Calculated properties

Within r²SCAN, CePd2Si2 in I4/mmm is found to have a calculated energy gap of 0.00 eV. Experimentally, CePd2Si2 (I4/mmm) has a band gap of 0 eV (a metal, no gap).

Gd2 Ni2 O5 in No. 123 was studied in r2SCAN+U, where its largest atom-resolved magnetic moment equals 6.96 μ_B, its saturation magnetization equals 0.00 T and its energy advantage of parallel spin alignment over the best alternative arrangement equals -92 meV per magnetic atom.

Within r2SCAN+rVV10, As2 O6 Sr1 in No. 162 is found to have a magnetization M of 0.00 μB per atom.

Si-site Zn (Zn_Si) in 3C-silicon carbide was studied in the study of a defect (r2SCAN, against HSE06's band edges), where its formation energy of the defect with the Fermi level at mid-gap, under growth conditions that favour it equals 4.00 eV.

Within r²SCAN, Co1 Cu1 Hf2 Sn2 in No. 115 is found to have an E_form of -0.44 eV/atom.

Dy1 Rh1 Zn1 in No. 62 was studied in r²SCAN, where its compression modulus equals 112 GPa.

Li3NbO4 (lithium orthoniobate) in No. 217 was studied in r²SCAN, where its E_form equals -2.63 eV/atom.

Mo3 Ni2 O8 in No. 186 was studied in r2SCAN+U, where its calculated energy gap equals 2.25 eV. In experiments on Mo3 Ni2 O8 (P63mc), the band gap is 1.7 eV (polar hexagonal A2Mo3O8 (kamiokite type), single crystal, optical transmittance).